DFT results

[HISS] orthorhombic CaGeO3 perovskite, (001) face, d_slab = 5.3 Å: computed Eg^dir = 4.954 eV
[r2SCAN+D3(BJ)-ATM] trigonal ordered In0.5Ga0.5P0.25Sb0.75 (P3m1), (11-20) face, d_slab = 4.3 Å: computed Eg^dir = 1.709 eV
[DFT-r2SCAN] CdO, (110)-oriented slab, approx. thickness 11 Å, Mg instead of the outermost Cd: computed Eg^dir = 1.569 eV
[HISS] monoclinic Ca5ZnO6 (C2/m), (010) face, d_slab = 5.0 Å: computed Eg^dir = 2.669 eV
[sX-LDA] rhombohedral ZnSiO3 (R3m): computed Eg^dir = 4.581 eV
[HISS] AlBN2 (Pc), (010) surface, 5.6 Å film: computed Eg^dir = 4.902 eV
[DFT (LDA)] In3GaTeSe3 (Pm): computed Eg^dir = 0.262 eV
[HISS] monoclinic LaAl3O6 (C2/c), (001) face, d_slab = 8.2 Å: computed Eg^dir = 5.550 eV
[DFT-HSE06] trigonal GaB2P2Sb (P3m1), (11-20) face, d_slab = 3.6 Å: computed Eg^dir = 2.071 eV
[DFT-HSE06] Ba2PdSe (R-3m), (11-20) surface, 9.1 Å film: computed Eg^dir = 1.050 eV
[HSE12+SOC] CaWO4 (P2/c), (010) surface, 5.8 Å film: computed Eg^dir = 6.542 eV
[DFT-HSE06] Ca3SnSe4, (110)-oriented slab, around 12 Å thick, {100} surface in the parent cubic setting, substitutional Mg on the outermost Ca sites: computed Eg^dir = 1.853 eV
[DFT-HSE06] monoclinic Mg2ZnN2 (C2/m): computed Eg^dir = 1.724 eV
[HLE16] CuPbAsO4 (P-1), (010) surface, 11.4 Å film: computed Eg^dir = 2.817 eV
[DFT-PBEsol] monoclinic Sr5CaO6 (C2/m): computed Eg^dir = 3.299 eV
[DFT-HSE06] tetragonal ordered Mg0.4Cd0.6S (I-4m2), (100) face, d_slab = 4.1 Å: computed Eg^dir = 3.504 eV
[LAK] monoclinic PbSnSTe (P21/m), (010) face, d_slab = 4.3 Å: computed Eg^dir = 1.586 eV
[HISS] orthorhombic FrLi2As (Pmmn), (010) face, d_slab = 7.0 Å: computed Eg^dir = 1.510 eV
[DFT (LDA)] orthorhombic WSSe (Pnnm), 2D slab, layer count 1: computed Eg^dir = 1.733 eV; vs measured: WSSe (alloy, P63/mmc): optical gap 1.77 eV (1 layer, micro-photoluminescence peak)
[DFT-PBEsol] TlSe-type In0.5Ga0.5Te, (100) face, d_slab = 8.3 Å: computed Eg^dir = 0.512 eV
[DFT-r2SCAN] rhombohedral Ca2NH (R-3m), (11-20) face, d_slab = 14.1 Å: computed Eg^dir = 1.606 eV
[HSE12s] Mg2ZnO3 (P4/nmm), (001) surface, 12.7 Å film: computed Eg^dir = 4.490 eV
[HISS+SOC] monoclinic K3LaF6 (C2/m), (010) face, d_slab = 6.7 Å: computed Eg^dir = 8.082 eV
[HISS] monoclinic TlNbOF4 (C2), (100) face, d_slab = 4.6 Å: computed Eg^dir = 6.715 eV